Compound & Space group & Case & Functional & Result & measured \\
\hline
Ge$_5$Si & P$\bar{3}$m1, No. 164 & Ge-site In (site 3 of 5), 10% In & r2SCAN & lattice constant a 3.971 Å; lattice constant c 20.26 Å; mean distance from the doped site to its 4 nearest neighbours 2.634 Å; change in volume per atom 3.503 % & - \\
(11$\bar{2}$0) CdInAlO$_4$ surface & R3m, No. 160 & 5.0 Å film & PBE & ionization energy 5.59 eV & - \\
germanium monoselenide (GeSe) & Pnma, No. 62 & under +2% of biaxial strain in the (100) plane & SCAN & theoretical widest gap near the Fermi level 1.111 eV; theoretical gap between filled and empty levels 1.111 eV & unstrained GeSe (Pnma): band gap 1.2 eV (optical) \\
Ti$_2$CrN$_3$ & Immm, No. 71 & - & PBEsol & density of states within about 0.4 eV of the Fermi level 0.404 states/eV per atom; spin polarisation near the Fermi level -9.85 %; largest spin moment on one atom 1.756 μB & - \\